Simulation summary

tetragonal CsNaPo (100) surface (P4/nmm), 10.7-Å-thick slab by r2SCAN meta-GGA => VBM depth below vacuum 3.63 eV
monoclinic HfMgN$_{4}$Sc$_{2}$ (P2/m), neutral missing Mg atom, vs. pure elements, 32 atoms/cell by SevenNet-l3i5 (machine-learned potential) => energy of formation 4.72 eV
orthorhombic F$_{4}$Zr (Ccce) by HSE06+D3 => cell volume per atom 12.4 Å^3/atom [lab value: F4Zr (P42/m): volume 12.04 Å³/atom (293 K, diffraction)]
monoclinic Al$_{2}$Cu$_{3}$Ni (C2/m) by EV93 => D(E) averaged from about 0.4 eV below to about 0.4 eV above E$_{F}$ 0.571 states/eV per atom
hexagonal CSSc$_{2}$ (11$\bar{2}$0) surface (P6$_{3}$/mmc), 8.5-Å-thick slab by HSE06 hybrid DFT => VBM depth below vacuum 4.44 eV
triclinic AuF$_{12}$Sb$_{2}$ (P$\bar{1}$), neutral missing F atom (site 4 of 6), 30-atom simulation cell by rVV10 (remark: doubtful: the average over energy may be far from the value at the Fermi level itself, and can even change the other way) => D(E) averaged from about 0.4 eV below to about 0.4 eV above E$_{F}$ 0.212 states/eV per atom
hexagonal AlPtZr (P$\bar{6}$2c), neutral Zr on the Pt site (next to 6 Al and 3 Zr), vs. pure elements, 36 atoms/cell by r2SCAN+SOC (remark: doubtful: it includes the strain energy of another functional's geometry) => energy of formation 4.16 eV
monoclinic Cu$_{2}$GaY$_{2}$ (010) surface (C2/c), 8.1-Å-thick slab by HSE06 hybrid DFT => D(E) averaged from about 0.2 eV below to about 0.2 eV above E$_{F}$ 0.611 states/eV per atom
CoSn, (10-10) film, t ≈ 10 Å, outermost Sn atoms replaced with Si by r2SCAN meta-GGA (remark: doubtful: the cell isn't fully relaxed) => net spin moment 0.49 μB/atom
4Hb-S$_{2}$Ta, N incorporated on the S sublattice (site 1 of 2), 1-in-24 replacement by OFR2 (remark: doubtful: it includes the strain energy of another functional's geometry) => ΔE$_{sub}$ 0.46 eV
monoclinic Mg$_{2}$N$_{2}$Zn (100) surface (C2/m), 4.6-Å-thick slab by r2SCAN meta-GGA => vacuum work function 4.08 eV
HfCoPtIn (R3m) by HSE06 hybrid DFT => D(E) averaged from about 0.4 eV below to about 0.4 eV above E$_{F}$ 0.143 states/eV per atom, largest local spin magnetic moment μ$_{spin}$ 1.859 μ_B